With HSE06, we obtain for Hf15Co (space group Cmmm) a theoretical bandgap of 0.00 eV.
With r2SCAN+rVV10, we obtain for Co3AgPt2Sb6 (space group R-3) a theoretical bandgap of 0.00 eV.
Calculations on MgZr3Pt2 (space group P4/mmm, No. 123) with PBEsol yield a theoretical bandgap of 0.00 eV.
With PBE0, we obtain for Sn2TiO4 (space group P42/mbc, No. 135) (biaxially strained by +1.5% in the (001) plane) a theoretical bandgap of 2.77 eV. In experiments on Sn2TiO4 (P42/mbc), the optical gap is 1.5 eV (roughly, the onset of the photovoltage, at an unstated temperature, by surface photovoltage spectroscopy, on a powder).
Calculations on AgInGa5 (space group P4/mmm, No. 123) (biaxially strained by +2.4% in the (110) plane) with HSE06 yield a theoretical bandgap of 0.00 eV.
Calculations on MnAl2PbO6 (space group R3) with HSE06 (remark: not the ground state) yield a theoretical bandgap of 1.94 eV.
With HSE06, we obtain for brannerite-type ZnV2O6 (space group C2/m, No. 12) (biaxially strained by +3% in the (010) plane) a theoretical bandgap of 3.80 eV. Experiment gives unstrained ZnV2O6 (C2/m) a band gap of 2.09 eV (powder, diffuse reflectance).
With B1WC, we obtain for NaNbS2 (space group P-6m2, No. 187) (biaxially strained by -3% in the (0001) plane) a theoretical bandgap of 1.26 eV.
Calculations on Sc2In2Al3As7 (space group Cm, No. 8) with TASK yield a theoretical bandgap of 0.00 eV.
With CAM-B3LYP, we obtain for Cu2ZnSnS2Se2 (space group Fmm2, No. 42) a theoretical bandgap of 3.53 eV.
Calculations on PtS2 (space group R-3m, No. 166) (at 2 gigapascals) with DD-r2SCANH yield a theoretical bandgap of 1.71 eV. In the lab, PtS2 (P-3m1) at ambient pressure shows a band gap of 0.95 eV.
With rVV10, we obtain for C18H12N4 (space group P-1) (at 1 GPa) a theoretical bandgap of 1.32 eV.
With OFR2, we obtain for Ta2RuPt (space group Cmmm) a theoretical bandgap of 0.00 eV.
With HSE06, we obtain for Zr2WTi2C5 (space group R-3m) (at 12 GPa) a theoretical bandgap of 0.00 eV.
With r2SCAN, we obtain for InYO2 (space group Pmmm, No. 47) a theoretical bandgap of 0.00 eV.
Calculations on Ir3TiAl4 (space group P2/m) with LDA (VWN) yield a theoretical bandgap of 0.00 eV.
Calculations on Be2SnPbAs4 (space group I-4) (at 2 GPa) with r2SCAN yield a theoretical bandgap of 0.17 eV.
With HSE06, we obtain for Sc2CuAgO4 (space group C2/m, No. 12) (at 3 gigapascals) a theoretical bandgap of 3.68 eV.
With HSE06, we obtain for C15 TiCr2 a theoretical bandgap of 0.00 eV.
With DSH, we obtain for SrSO (space group Imm2, No. 44) a theoretical bandgap of 4.07 eV.
With PBEsol, we obtain for Al2Co5Ni (space group I4/mmm, No. 139) (with the lattice vectors of Fe2Co5Ni) a theoretical bandgap of 0.00 eV.
Calculations on PdPt (space group Amm2, No. 38) (with the lattice vectors of NiPt) with PBEsol+DMFT yield a theoretical bandgap of 0.00 eV.
Calculations on KGaPbS4 (space group I-4, No. 82) with BEEF-vdW yield a theoretical bandgap of 1.62 eV.
With HSE06, we obtain for corundum-type V2O3 (space group R-3c) (remark: doubtful) a theoretical bandgap of 0.71 eV. Experimentally, V2O3 (phase not stated) has a band gap of 0.66 eV (low-temperature insulating phase).
With HSE06+D3(BJ), we obtain for C24H16N2 (space group P21/c, No. 14) a theoretical bandgap of 2.37 eV.
With r2SCAN, we obtain for monoclinic Pt3Si (biaxially strained by +1.5% in the (001) plane) a theoretical bandgap of 0.00 eV.
With vdW-DF, we obtain for In4Ga2Se5S (space group P3m1, No. 156) (at 4 gigapascals) a theoretical bandgap of 0.65 eV.
Calculations on MnSbS2Br (space group C2/m, No. 12) ((001) in-plane biaxial strain of -3%, no out-of-plane cell relaxation) with HSEsol yield a theoretical bandgap of 2.05 eV.
Calculations on CaSnO3 (space group R-3) (+1.5% shear strain between [0001] and [1-100]) with DD-r2SCANH yield a theoretical bandgap of 6.03 eV. Experiment gives unstrained CaSnO3 (R-3) a band gap of 4.4 eV (powder, optical absorption).
Calculations on Ruddlesden-Popper Ba4Zr3S10 (space group I4/mmm, No. 139) with PBE0 yield a theoretical bandgap of 1.87 eV.
With r2SCAN, we obtain for Co3Pd5 (space group P4/mmm) (-3% biaxial strain in the (001) plane) a theoretical bandgap of 0.00 eV.
With HSE06, we obtain for Ti6CuTe2 (space group P-62m, No. 189) (with the lattice vectors of Zr6CuTe2) a theoretical bandgap of 0.00 eV.